PET-MAD-S 1.6 (machine-learned potential) gives BeZnS₂ in #160 (ε_[0001] = +0.5%, uniaxial) a mean atomic volume of 17.0 Å³/atom.
As measured, La2O2Te (I4/mmm) has a volume of 22.13 Å³/atom (diffraction). PET-OMAD-S (machine-learned potential) predicts that lanthanum oxytelluride in #139 has a mean atomic volume of 21.2 Å³/atom.
When unstrained ScAg (Pm-3m) is measured, the volume is 19.86 Å³/atom (diffraction). PET-OMAD-S (machine-learned potential) gives B2 ScAg in #221 (ε_[001] = +2%, uniaxial) a mean atomic volume of 19.4 Å³/atom.
PET-OMat-S (machine-learned potential) predicts that MgZn₂O₃ in #119 has a mean atomic volume of 12.3 Å³/atom.
Experiment gives LaOCl (P4/nmm) a volume of 19.47 Å³/atom (293 K, diffraction). PET-OMAD-S (machine-learned potential) gives tetragonal lanthanum oxychloride a mean atomic volume of 19.7 Å³/atom.
PBEsol gives MgZnSe₂ in #160 a mean atomic volume of 24.3 Å³/atom.
PBEsol gives ZrTi₂C₃ in #164 a mean atomic volume of 10.9 Å³/atom.
In the lab, unstrained Zn (P63/mmc) shows a volume of 15.21 Å³/atom (diffraction). r2SCAN predicts that hexagonal close-packed zinc ((0001)-plane biaxial strain: -1.2%) has a mean atomic volume of 14.0 Å³/atom.
PET-OMAD-S (machine-learned potential) gives Nb₂TaC₃ in #164 a mean atomic volume of 11.0 Å³/atom.
In the lab, Pt3Sn (Pm-3m) at ambient pressure shows a volume of 16.00 Å³/atom (diffraction). optB88-vdW predicts that L12 Pt₃Sn in #221 (at p = 6 GPa) has a mean atomic volume of 16.7 Å³/atom.
LDA gives LiPtIn₂ in #225 a mean atomic volume of 16.7 Å³/atom.
PBEsol predicts that NbTa in #221 has a mean atomic volume of 17.6 Å³/atom.
Experimentally, unstrained V (Im-3m) has a volume of 13.85 Å³/atom (diffraction). PBE gives vanadium in #229 ((110)-plane biaxial strain: -0.75%) a mean atomic volume of 13.4 Å³/atom.
PET-OMAD-S (machine-learned potential) gives magnesium germanium nitride in #160 a mean atomic volume of 12.0 Å³/atom.
Experimentally, unstrained Li3N (P6/mmm) has a volume of 11.36 Å³/atom (diffraction). PBE+D4 gives beta-Li3N in P63/mmc (+1.5% uniaxial strain along [1-100]) a mean atomic volume of 8.5 Å³/atom.
Measurements on NaNO3 (R-3c) find a volume of 12.69 Å³/atom (diffraction). PBE+D3 predicts that nitratine (sodium nitrate) has a mean atomic volume of 12.8 Å³/atom.
Experimentally, RuS2 (Pa-3) has a volume of 14.72 Å³/atom (diffraction). PBEsol predicts that pyrite-type ruthenium disulphide in #205 has a mean atomic volume of 14.5 Å³/atom.
In the lab, CuZn (Pm-3m) at ambient pressure shows a volume of 12.77 Å³/atom (diffraction). PBE+D3 predicts that β-brass (CuZn) (at p = 12 GPa) has a mean atomic volume of 11.5 Å³/atom.
PBEsol predicts that WSiC₂ in #115 has a mean atomic volume of 11.6 Å³/atom.
WC predicts that Ti₂AlN in #194 has a mean atomic volume of 12.9 Å³/atom.
In the lab, unstrained Rb2S (Fm-3m) shows a volume of 37.31 Å³/atom (diffraction). PBEsol gives cubic rubidium sulphide ((110)-plane biaxial strain: +1.2%) a mean atomic volume of 38.0 Å³/atom.
In the lab, SiO2 (P42/mnm) at ambient pressure shows a volume of 7.75 Å³/atom (diffraction). PBEsol predicts that stishovite (SiO2) in P42/mnm (at 8 GPa) has a mean atomic volume of 7.7 Å³/atom.
optB88-vdW gives Lu₃InC in #221 a mean atomic volume of 21.5 Å³/atom.
SevenNet-0 (machine-learned potential) predicts that WTa₂ in #164 has a mean atomic volume of 17.5 Å³/atom.
In the lab, CaB6 (Pm-3m) shows a volume of 10.21 Å³/atom (diffraction). PBEsol predicts that calcium hexaboride in #221 has a mean atomic volume of 10.0 Å³/atom.
Experimentally, ZnTe (F-43m) has a volume of 28.08 Å³/atom (diffraction). PET-OMAD-S (machine-learned potential) gives ZnTe in F-43m a mean atomic volume of 28.0 Å³/atom.
Experiment gives unstrained Nb (Im-3m) a volume of 18.56 Å³/atom (diffraction). EAM (force field) gives niobium metal ((001)-plane biaxial strain: -1.5%) a mean atomic volume of 17.9 Å³/atom.
PBE gives SiGe in P-3m1 a mean atomic volume of 22.0 Å³/atom.
PET-OMat-S (machine-learned potential) gives ZrMoC₂ in #187 a mean atomic volume of 11.4 Å³/atom.
PET-OMat-S (machine-learned potential) gives KLiS in P4/nmm a mean atomic volume of 22.0 Å³/atom.
PBE predicts that Na₂HCl in #123 has a mean atomic volume of 20.1 Å³/atom.
Experimentally, HfN (Fm-3m) has a volume of 11.53 Å³/atom (diffraction). PBEsol predicts that rock-salt hafnium mononitride has a mean atomic volume of 11.4 Å³/atom.